Crystal	Symmetry	System	Method	Remark	Result	measured
TaNbCN	Cm, #8	uniaxial [010] strain of -3.6%	MACE-MPA-0 (machine-learned potential)	-	energy relative to the unstrained cell 21.02 meV/atom; uniaxial stress, positive in tension -16.95 GPa	-
LiCuBr2	P-4m2, #115	(001) biaxial strain, ε = +0.75%	GW (G0W0 from PBE)	-	calculated band gap 3.11 eV	-
TaMoCN	Cm, #8	-	DFT (PBEsol)	-	volume 10.4 Å³/atom	-
GaAlAsSb	Pmm2, #25	-	DFT (PBE)	-	lattice constant a 4.229 Å; lattice constant b 4.237 Å; lattice constant c 5.987 Å; density 4.541 g/cm³; mean distance to the nearest neighbour 2.559 Å	-
SrTe2	I4/mcm, #140	-	DFT (PBEsol)	doubtful: the gap is so narrow that the bands may be crossed or inverted	calculated band gap 0.07 eV	-
BaPdO2	P4/mmm, #123	-	DFT (PBE)	-	elastic Debye temperature 356.6 K	-
cesium hexafluorohafnate	Fm-3m, #225	P = 5 GPa	DFT (PBE)	-	mean electronic relative permittivity 2.401; long-wavelength refractive index (mean over directions) 1.549; birefringence (extraordinary less ordinary index) 0.000	-
HfSnO4	Pnc2, #30	-	MACE-MPA-0 (machine-learned potential)	-	formation energy -2.73 eV/atom	-
Pd5CuSn6	P-3m1, #164	-	PET-OMat-S (machine-learned potential)	-	bulk modulus 92 GPa	-
Hg2MgSe2Te	Immm, #71	-	PET-MAD-S 1.6 (machine-learned potential)	-	bulk modulus 55 GPa	-
Ta2WMoC4	Amm2, #38	+3% biaxial strain parallel to (010), zero out-of-plane strain	r²SCAN+SOC	-	density of states within about 0.2 eV of the Fermi level 0.606 states/eV per atom	-
cuprite-type silver oxide	-	P = 2 GPa	r²SCAN+D3(BJ)	-	volume 17.2 Å³/atom	Ag2O (Pn-3m) at ambient pressure: volume 17.50 Å³/atom (diffraction)